LiCu3V4O12 (lithium copper vanadium oxide) [R3] by r²SCAN -> formation energy -2.07 eV per atom
Sc2MoB6 (scandium molybdenum boride) [R-3m] by r²SCAN -> net magnetic moment 0.00 μB per atom
Cu3O4 (copper oxide) [C2/m] by r²SCAN -> formation energy -0.62 eV per atom
V3O7 [P21/m] by r2SCAN+rVV10 (remark: the magnetic order is undecided) -> largest atomic moment 0.43 μB, magnetisation 0.10 T, size of the spin polarisation at Fermi level 100 %, lead of parallel spins over the best other order 2 meV per magnetic atom
Rb4CdI6 (rubidium cadmium iodide) [Im-3m] by HSE -> calculated least direct gap 3.78 eV
LuPt2Sn2 intermetallic [P6_3/mmc] by r²SCAN -> density 12.08 g/cm³, energy above competing phases 22 meV/atom, cohesive energy 5.34 eV/atom, states at Fermi level 0.48 per eV per atom
ν-SmBO3 by r²SCAN -> volume 11.8 Å³ per atom [measured: SmBO3 (P1): volume 11.80 Å³/atom (diffraction)]
ReTeS [F-43m] by r2SCAN+rVV10 -> density 8.98 g/cm³, cohesive energy 4.97 eV/atom
TiMnFe2Co4 intermetallic [I4/mmm] by r²SCAN -> largest atomic moment 3.38 μB, magnetisation 1.80 T, size of the spin polarisation at Fermi level 50 %, lead of parallel spins over the best other order 175 meV per magnetic atom
KTlSe2 (potassium thallium selenide) [I-4m2] by r2SCAN+rVV10 -> net magnetic moment 0.00 μB per atom
RuB2-type OsB2 by r²SCAN -> volume 9.2 Å³ per atom [measured: volume 9.14 Å³/atom (diffraction)]
K2NiI6 (potassium nickel iodide) [P4/mnc] by mBJ -> calculated excess of the least direct gap over the band gap in mBJ 0.15 eV
NaLiGa2Te4 (sodium lithium gallium telluride) [I-4], pair: Li Na by a learned potential, in random cells that it relaxed and DFT didn't -> ordering energy by a learned potential, in cells that it relaxed and DFT didn't -4 meV per atom
Ta5MoB4 (tantalum molybdenum boride) [Pmmm] by GGA-PBE -> net magnetic moment 0.00 μB per atom
Cs2MnCl4 (cesium manganese chloride) [P2_1/m] by GGA-PBE -> density 2.87 g/cm³, energy above competing phases -5 meV/atom, cohesive energy 3.27 eV/atom
alpha-quartz BeF2 by r2SCAN+U -> density 2.40 g/cm³ [measured: BeF2 (amorphous, glass): density 1.99 g/cm³]
MnMo2O4 (manganese molybdenum oxide) [R-3m], gap: HSE06, wavelength: 589, thickness: 500 by r2SCAN+U with independent particles and HSE06's gap, where absorption reaches 1 per μm (remark: by direct transitions alone, 0.55 eV above the indirect gap) -> photon energy at which absorption reaches 1 per μm 3.15 eV
K3OCl [R-3] by r²SCAN -> formation energy -1.57 eV per atom
Cs2Tl7F9 (cesium thallium fluoride) [P3] by r²SCAN -> volume 23.8 Å³ per atom
InIBr2 [C2/m] by HSEsol -> calculated least direct gap 3.35 eV, density 4.75 g/cm³, energy above competing phases 1 meV/atom
Cs2KSbF6 [P4/nmm] by r2SCAN+rVV10 -> formation energy -2.85 eV per atom
CrO3 [P-1] by r2SCAN+rVV10 -> net magnetic moment 0.00 μB per atom
CaBiO2I [I4mm] by G0W0@r2SCAN, before the exciton -> calculated band gap by G0W0, before the exciton 3.67 eV
PdBi intermetallic [P2_13] by r²SCAN -> density 12.12 g/cm³, energy above competing phases 167 meV/atom, cohesive energy 3.32 eV/atom, states at Fermi level 0.25 per eV per atom [measured: PdBi (sobolevskite, P63/mmc): density 11.88 g/cm³ (X-ray density)]
GdCl2 (gadolinium chloride) [R3m] by r2SCAN+rVV10 -> density 4.86 g/cm³, energy above competing phases -15 meV/atom, cohesive energy 4.73 eV/atom
La2SnTe3 (lanthanum tin telluride) [P2_1/m] by r2SCAN+rVV10 -> net magnetic moment 0.00 μB per atom
Tl2AgSbSe4 [I-42m] by DD-r2SCANH with spin-orbit coupling -> calculated band gap 1.08 eV
Sc2Ti6Ni9Si2 (scandium titanium nickel silicide) [P-6m2] by the learned potential PET-OMATPES, at its own relaxed structure and not DFT's -> volume, as a learned potential alone relaxes it 13.21 Å³ per atom, formation energy, as a learned potential alone relaxes it -0.537 eV per atom, energy above rivals, as a learned potential alone relaxes it 37 meV per atom
MnTe (manganese telluride) [P4/nmm] by r2SCAN+rVV10 -> shear modulus 14 GPa, Young's modulus 33 GPa [measured: MnTe (F-43m): Young's modulus 34 GPa (film, nanoindentation on the)]
VReCl6 (vanadium rhenium chloride) [P312] by r2SCAN+U -> density 3.77 g/cm³, energy above competing phases 20 meV/atom
BiTeI [P3m1] by GGA-PBE -> net magnetic moment 0.00 μB per atom
Tl2SrP4O12 [I-4] by r²SCAN -> calculated band gap 4.90 eV